C<sub>8</sub>H<sub>10</sub>N<sub>2</sub>O<sub>3</sub> (space group Cc), under 8 GPa by PET-OMat-S+D3(BJ) (machine-learned potential) → lowest ω<sub>opt</sub>(Γ) (< 0 if imaginary) 45.86 cm^-1
tantalum(V) oxide (space group C2/m), [100] axis strained uniaxially by -2.4% by SevenNet-l3i5 (machine-learned potential) (remark: doubtful: it relaxed to a cell whose proportions differ from the given one's by over 8%) → volume 18 Å³ per atom; vs measured: unstrained Ta2O5 (Pmmm): volume 12.73 Å³/atom (diffraction)
Nb8Pt (space group Fmmm) by MACE-MPA-0 (machine-learned potential) → bulk modulus K 197 GPa
Hf<sub>4</sub>MnRh<sub>3</sub> (space group P4/mmm) by r²SCAN → mean density of states in a window of roughly ±0.2 eV centred on E<sub>F</sub> 0.575 states/eV per atom